First-principles data

LaPd2Al3 (space group P6/mmm)
functional: r2SCAN+rVV10
energy of formation: -0.87 eV per atom

NaMoTl2F6 (space group Fm-3m), +1% biaxial strain in the (111) plane
functional: hybrid DFT (HSE06)
volume: 16.7 Å³ per atom
measured: unstrained NaMoTl2F6 (Fm-3m): volume 16.17 Å³/atom (diffraction)

Ta3NbPd8 (space group C2/m)
functional: PET-MAD-S 1.6 (machine-learned potential)
volume: 15.5 Å³ per atom

theta-Al2O3, +0.8% uniaxial strain along [100]
functional: DFT (r2SCAN)
lowest optical phonon at the zone centre (negative if imaginary): 197.8 cm⁻¹
mean lattice thermal conductivity at 300 K: 39.62 W/(m K)
mean lattice thermal conductivity at 300 K with a single isotope of each element: 39.69 W/(m K)
measured: unstrained Al2O3 (corundum, R-3c): thermal conductivity 40 W/(m K)

CdIn2PbCl6 (space group R3)
functional: vdW-DF
mean electron mass: 0.48 electron masses

BaCuSn (space group Imm2), on the lattice of BaAgSn
functional: hybrid DFT (HSE06)
theoretical band gap: 0.00 eV

CuRh2Pt (space group I4/mmm), on the lattice of IrRh2Pt
functional: DFT (PBEsol)
resistivity at 300 K: 15.0 μΩ cm

Cu2Sb-type MnAlGe, at 20 GPa
functional: hybrid DFT (HSE06)
net moment: 0.84 μB per atom
measured: MnAlGe (Cu2Sb type, P4/nmm) at ambient pressure: saturation moment per atom 0.567 μB (spontaneous moment)